Calculated properties

tetragonal KMg2HTe2 (P4/mmm, No. 123) was studied in r2SCAN+rVV10, where its density equals 3.75 g cm⁻³, its energy relative to competing phases equals 41 meV/atom and its cohesive energy of the solid equals 2.87 eV per atom.
Within DFT-r2SCAN, CaMg3Ni2H8 (P21) is found to have a mean atomic volume of 10.2 Å³ per atom.
Within DFT-HSE06, tetragonal Ba4Fe2Hf2O11 (P4/mmm, No. 123) is found to have a calculated VBM–CBM gap of 2.98 eV.
Within r2SCAN+rVV10, ZnRuP2O7 (P21/c) is found to have a mean atomic volume of 11.0 Å³ per atom.
Within DFT-r2SCAN, cubic ErPt4In (F-43m, No. 216) is found to have a particle elongation (Gibbs–Wulff construction) of 1, a flatness of the equilibrium crystal habit of 1, a Wulff area fraction of the main facet family of 45 %, an area-weighted mean surface energy from the Wulff construction of 1.36 J m-2, a nanoparticle formation energy (size 5 nm) of -0.687 eV per atom and a sphericity of the equilibrium crystal shape of 0.97.
monoclinic Na2MgSnS4 (P2/m, No. 10) was studied in r2SCAN+rVV10, where its magnetization M equals 0.00 μB/atom.
Within DFT-r2SCAN, monoclinic Cu3Cd2Zn2Al3Te8Se2 (C2, No. 5) is found to have a density of 5.39 g cm⁻³, an energy relative to competing phases of 29 meV/atom and a cohesive energy of the solid of 3.06 eV per atom.
monoclinic calcium iridate (C2/m, No. 12) was studied in DFT-r2SCAN (remark: the magnetic order is undecided), where its magnetization M equals 0.04 μB/atom. Experiment gives CaIrO3 (Cmcm) a saturation moment per atom of 0.008 μB (polycrystal, 5 K, SQUID magnetometry).
hexagonal TaNbV16N18 (P-6m2, No. 187) was studied in DFT-PBEsol (remark: metallic, and in good metals electrons carry most of the heat), where its mean sound velocity (Debye average) equals 6.70 km/s, its highest acoustic velocity v_max over all propagation directions equals 11.36 km/s, its minimum sound velocity over all directions equals 5.54 km/s, its polycrystalline acoustic impedance equals 71.6 MRayl and its Cahill minimum thermal conductivity κ_min at 300 K equals 1.78 W m-1 K-1.
Within DFT-r2SCAN, tetragonal TaWSi4 (P4/mmm, No. 123) is found to have a magnetization M of 0.00 μB/atom.
Within DFT-r2SCAN, Nd2Te3 (Pnma) (remark: 4f levels left out) is found to have a calculated minimum vertical gap between the valence and conduction bands of 0.22 eV. When Nd2Te3 (Th3P4 type, I-43d) is measured, the band gap is 0.6 eV.
rhombohedral Ga4Te3S (R3m, No. 160) was studied in DFT-HSE06, where its calculated minimum vertical gap between the valence and conduction bands equals 1.02 eV and its calculated E_gap with SO coupling equals 0.78 eV.
orthorhombic BaZn3Al2 (Cmcm, No. 63) was studied in DFT-r2SCAN, where its B_0 equals 56 GPa.
Within DFT-r2SCAN, the (100) surface of Ba3SrO4 (Pm-3m) is found to have a surface energy σ of 0.41 J m-2.
Within r2SCAN+U, triclinic Y7GeVW7O32 (P1, No. 1) (remark: the magnetic order is undecided) is found to have a magnetization M of 0.17 μB/atom.
monoclinic zirconium oxide (C2/m, No. 12) was studied in DFT-r2SCAN, where its B_0 equals 171 GPa. When ZrO2 (phase not stated) is measured, the bulk modulus is 212 GPa.
Within DFT-r2SCAN, a tetragonal praseodymium monosilicide(001) slab (I41/amd, No. 141) (slab: large) is found to have a DFT-r2SCAN adsorption energy of atomic hydrogen of -0.44 eV, a DFT-r2SCAN adsorption energy of atomic nitrogen of -1.18 eV and an E_ads(H) − E_ads(N) (r2SCAN) of 0.75 eV.
Within r2SCAN+rVV10, trigonal GaCr8Te16 (P3m1, No. 156) is found to have a density of 6.27 g cm⁻³, an energy relative to competing phases of 51 meV/atom, a cohesive energy of the solid of 3.28 eV per atom and a D(E_F) of 0.35 per eV per atom.
Ca3Al7Si5 (P31m) was studied in DFT-r2SCAN, where its magnetization M equals 0.00 μB/atom.
Within DFT-r2SCAN, Li2SrGe (Pmmn) is found to have a mean atomic volume of 23.0 Å³ per atom.
Within DFT-r2SCAN, monoclinic Rh3In2Al (P2/m, No. 10) is found to have a formation energy of -0.68 eV per atom.
a trigonal GaSiCN(01-11) slab (P3m1, No. 156) was studied in DFT-r2SCAN (remark: may be polar), where its surface energy σ equals 3.02 J m-2.
Within DFT-r2SCAN, CrVO4-type GaPO4 (Cmcm) is found to have a mean atomic volume of 10.3 Å³ per atom. As measured, GaPO4 (P3121) has a volume of 12.74 Å³/atom (293 K, diffraction).
half-Heusler NbCoSb was studied in DFT-r2SCAN, where its root-mean-square band velocity at E_F equals 2.21 10⁵ m/s, its ħω_p,a equals 3.02 eV, its ħω_p,b equals 3.02 eV and its ω_p,c equals 3.02 eV.